First-principles data

DFT-PBEsol gives Ni3Si (Pm-3m) a cell volume per atom of 10.4 Å^3/atom. vdW-DF-C09 predicts that GaBNP (P3m1) has a cell volume per atom of 13.0 Å^3/atom. DFT-PBE gives V2Se8I (I422) a cell volume per atom of 27.2 Å^3/atom. MACE-MPA-0 (machine-learned potential) predicts that InAl2P3 (Pmm2) has a cell volume per atom of 22.5 Å^3/atom. PET-OMat-S (machine-learned potential) predicts that CuAu-ordered CuInSe2 (under biaxial strain of +2% in the (001) plane) has a cell volume per atom of 25.7 Å^3/atom. In experiments on unstrained CuInSe2 (I-42d), the volume is 24.30 Å³/atom (293 K, diffraction). DFT-PBEsol gives TaCo2 (Fd-3m) a cell volume per atom of 12.2 Å^3/atom. Experimentally, it has a volume of 12.59 Å³/atom (diffraction). PET-MAD-S 1.6+D3(BJ) (machine-learned potential) gives Al4P3Sb (R3m) a cell volume per atom of 22.2 Å^3/atom. PET-OMat-S (machine-learned potential) gives In2Ga4As5Sb (P3m1) a cell volume per atom of 26.8 Å^3/atom. PET-OMat-S (machine-learned potential) gives Pt4GeSi3 (Cm) a cell volume per atom of 15.7 Å^3/atom. DFT-PBE gives Li2TiWO6 (R3) (uniaxial [0001] strain of +1.2%) a cell volume per atom of 10.4 Å^3/atom. SevenNet-l3i5 (machine-learned potential) predicts that Cs2IrCl3I3 (R3m) has a cell volume per atom of 39.0 Å^3/atom. PBE+D3(BJ) predicts that In2Ga2Se3Te (P3m1) has a cell volume per atom of 28.3 Å^3/atom. DFT-PBEsol predicts that Cu (Fm-3m) has a cell volume per atom of 11.5 Å^3/atom. Experiment gives it a volume of 11.60 Å³/atom (diffraction). DFT (LDA) gives Cs2Cd3N2S (P6/mmm) a cell volume per atom of 33.0 Å^3/atom. DFT-r2SCAN predicts that beta-LuBO3 (under biaxial strain of -2% in the (0001) plane) has a cell volume per atom of 11.2 Å^3/atom. In the lab, unstrained LuBO3 (R-3c) shows a volume of 11.31 Å³/atom (diffraction). MACE-MPA-0 (machine-learned potential) predicts that ZrGe3O8 (C222) has a cell volume per atom of 11.9 Å^3/atom. PET-MAD-S 1.6 (machine-learned potential) predicts that W2Mo (P-3m1) (under biaxial strain of -0.75% in the (0001) plane) has a cell volume per atom of 15.7 Å^3/atom. DFT-PBE gives Ga2Cu (Fm-3m) a cell volume per atom of 16.7 Å^3/atom. Experimentally, Ga2Cu (P4/mmm) has a volume of 15.59 Å³/atom (diffraction). DFT-PBE predicts that MgZnSi2N4 (Pc) (+1% biaxial strain in the (001) plane) has a cell volume per atom of 10.8 Å^3/atom. MACE-MPA-0 (machine-learned potential) gives MnCoNiGe (F-43m) a cell volume per atom of 12.1 Å^3/atom. DFT-r2SCAN gives MnFe3Ni3Co (Pmm2) (under 3 GPa) a cell volume per atom of 11.4 Å^3/atom. MACE-MPA-0 (machine-learned potential) gives rock-salt PbSe (Fm-3m) a cell volume per atom of 30.2 Å^3/atom. In the lab, it shows a volume of 28.45 Å³/atom (120 K, diffraction). PET-OMat-S (machine-learned potential) predicts that AlVC2 (R3m) has a cell volume per atom of 12.0 Å^3/atom. rev-vdW-DF2 gives SnZrWSe6 (P3m1) (under 2 GPa) a cell volume per atom of 22.7 Å^3/atom. AM05 gives Cd2SSe (R-3m) a cell volume per atom of 21.2 Å^3/atom. DFT-r2SCAN predicts that rock-salt SrTe has a cell volume per atom of 37.8 Å^3/atom. PET-OMat-S (machine-learned potential) predicts that Ni4AgAuSn2 (R3m) has a cell volume per atom of 15.1 Å^3/atom. DFT-PBEsol gives Ba2SnTiO6 (P4/mmm) a cell volume per atom of 13.4 Å^3/atom. DFT-PBEsol predicts that Ag2HgI4 (I-4) (+1.2% biaxial strain in the (001) plane) has a cell volume per atom of 36.2 Å^3/atom. Experiment gives unstrained Ag2HgI4 (I-4) a volume of 36.01 Å³/atom (diffraction). DFT-PBEsol predicts that HfSiO4 (P-6m2) (+1% biaxial strain in the (10-10) plane) has a cell volume per atom of 23.1 Å^3/atom. Experimentally, unstrained HfSiO4 (I41/amd) has a volume of 10.73 Å³/atom (diffraction). DFT (LDA) predicts that tetragonal ZrAl3 (under 15 GPa) has a cell volume per atom of 14.8 Å^3/atom. As measured, ZrAl3 (I4/mmm) at ambient pressure has a volume of 17.26 Å³/atom (diffraction). DFT (LDA) gives Mg4SeTe3 (P4mm) a cell volume per atom of 27.1 Å^3/atom.